Computed values

trigonal Sn$_2$In$_2$Te$_5$ (#156), P3m1 configuration, 21% heteroatomic pairs; HSE06 (remark: doubtful: it includes the strain energy of another functional's geometry); formation energy: -0.30 eV atom⁻¹
trigonal Ge$_3$Sn$_8$C (#156), (0001) in-plane biaxial strain of +3%; PET-OMat-S (machine-learned potential); E(ε) − E(0): 13.51 meV/atom; average of the two in-plane principal stresses (tension taken as positive): 2.303 GPa
monoclinic Y$_2$V$_2$CSi$_2$ (#12); r2SCAN; density ρ: 4.879 g/cm³; mean nearest-neighbour distance: 2.281 Å; unit-cell parameter a: 10.82 Å; unit-cell parameter b: 3.809 Å; cell length c: 7.070 Å; angle between the a and c axes of the conventional cell: 125.6 degrees
orthorhombic CsGaSe$_2$ (#71), at 8 GPa; LDA; photon energy at which the absorption coefficient reaches 10 μm⁻¹: 2.628 eV; optical reflectivity at a wavelength of 589 nm: 26.53 %; refractive index n (λ = 589 nm): 3.124; extinction coefficient κ (λ = 589 nm): 0.031; refractive index n (λ = 193 nm): 2.113; extinction coefficient κ (λ = 193 nm): 2.338
orthorhombic Ag$_2$Tl (#63); HSE06; lowest optical phonon frequency at Γ (imaginary shown as negative): 49.26 cm⁻¹
PbAs (C2/m), -4.5% uniaxial strain along [001], other dimensions held; rev-vdW-DF2; theoretical energy gap: 0.00 eV
monoclinic C$_{10}$H$_9$BrClNO$_2$ (#4); r2SCAN+D3(BJ) (remark: doubtful); directionally averaged hole effective mass (harmonic mean): 4.173 m0
monoclinic C$_2$H$_8$IN (#12), at 4.5 GPa; LDA (remark: doubtful); directionally averaged hole effective mass (harmonic mean): 1.917 m0
hexagonal MgSc$_2$GeO$_6$ (#187); r2SCAN; cell volume per atom: 11.2 A^3/atom
CoPtNi2Ge2 (P4mm), on the lattice of PdPtNi2Ge2; PBEsol; density of states within about 0.2 eV of the Fermi energy: 0.741 states/eV per atom; spin polarization near the Fermi level: -48.82 %; maximum site-projected spin moment: 0.535 Bohr magnetons
tetragonal MgC$_2$ (#136); PBEsol; theoretical energy gap: 2.32 eV
rhombohedral AuAgCu$_2$In (#160); HSE06; density of states within about 0.2 eV of the Fermi energy: 0.260 states/eV per atom
tetragonal MnFe$_3$In$_4$ (#123); r2SCAN+rVV10 (remark: doubtful: it relaxed to a cell whose proportions differ from the given one's by over 8%); density of states within about 0.2 eV of the Fermi energy: 0.439 states/eV per atom; spin polarization near the Fermi level: -32.48 %; polycrystalline shear modulus in the Voigt-Reuss-Hill approximation: 46.95 GPa; Young's modulus E in the Hill approximation: 120.7 GPa; elastic tensor component C$_{11}$: 188.4 GPa; elastic tensor component C$_{12}$: 54.54 GPa
orthorhombic Ag$_2$SbAlSe$_4$ (#40); r2SCAN; theoretical energy gap: 0.19 eV
monoclinic AgCrP$_2$S$_6$ (#13), uniaxial [001] strain of +2.4%; r2SCAN+rVV10 (remark: not the ground state; doubtful); m$_e$*: 1.53 m0
rhombohedral Hf$_2$ScN (#160); r2SCAN; theoretical energy gap: 0.00 eV
tetragonal SrAg$_2$S$_2$ (#141); LAK; directionally averaged hole effective mass (harmonic mean): 0.572 m0
monoclinic Sr$_2$MnO$_3$ (#15), (001) in-plane biaxial strain of +2%; r2SCAN (remark: not the ground state; doubtful); directionally averaged hole effective mass (harmonic mean): 4.127 m0
TiCo6Pt5 (Cmmm); EAM (force field); B$_0$: 224 GPa
Sc3ZrAu2 (P4/mmm); PBEsol; cell volume per atom: 20.1 A^3/atom
Ga3B2SbN3As3 (P31m); MACE-MPA-0 (machine-learned potential); lowest optical phonon frequency at Γ (imaginary shown as negative): 63.47 cm⁻¹
tetragonal HfVCoSi$_2$ (#119); LDA; net spin moment: 0.00 μB per atom
NbCrN (P4/nmm); r2SCAN; cell volume per atom: 11.1 A^3/atom [experiment: volume = 11.36 Å³/atom (diffraction)]
rhombohedral As$_2$S$_2$Se (#160), (0001) in-plane biaxial strain of -1%; DD-RSH-CAM; theoretical energy gap: 1.08 eV [experiment: unstrained As2S2Se (amorphous): optical gap = 1.79 eV (298 K, photon energy where absorption coefficient is about 8 cm-1, optical transmission)]
ZnAs2Te (R3m); LC-ωPBE (remark: doubtful: the step to a band edge, which was taken from another method's bands, may not hold here); theoretical energy gap: 4.60 eV
Ni4Cu3In3 (P2/m); PBEsol; density of states within about 0.2 eV of the Fermi energy: 0.565 states/eV per atom; polycrystalline shear modulus in the Voigt-Reuss-Hill approximation: 34.38 GPa; Young's modulus E in the Hill approximation: 94.65 GPa; Voigt-Reuss-Hill Poisson ratio ν$_{VRH}$: 0.377; speed of sound (longitudinal, polycrystalline): 4.482 km s⁻¹; polycrystalline shear wave velocity: 1.995 km s⁻¹
monoclinic Cd$_2$HgZnTe$_4$ (#8); PBEsol; directionally averaged hole effective mass (harmonic mean): 0.081 m0
orthorhombic Ti$_3$SiC (#63); SevenNet-l3i5 (machine-learned potential); polycrystalline shear modulus in the Voigt-Reuss-Hill approximation: 73.60 GPa; Young's modulus E in the Hill approximation: 191.8 GPa; Voigt-Reuss-Hill Poisson ratio ν$_{VRH}$: 0.303; speed of sound (longitudinal, polycrystalline): 7.616 km s⁻¹; polycrystalline shear wave velocity: 4.052 km s⁻¹; Θ$_D$ (elastic): 564.6 K
orthorhombic Zn$_2$SnPbAs$_2$Sb$_2$ (#40); r2SCAN; energy per atom referenced to the C2 atomic arrangement: 10.36 meV/atom
tetragonal Ca$_2$SnS$_2$Se$_2$ (#139); r2SCAN; formation energy: -1.22 eV atom⁻¹
Hf3Zr3FeSb2 (P-62m); PBEsol; formation energy: -0.57 eV atom⁻¹
Ca3RhCu (P21/m), +1.6% biaxial strain in the (100) plane; r2SCAN; unit-cell parameter a: 7.685 Å; unit-cell parameter b: 4.325 Å; cell length c: 8.278 Å; density ρ: 3.798 g/cm³; mean nearest-neighbour distance: 2.836 Å; shortest Cu–X distance (X in the first shell): 2.348 Å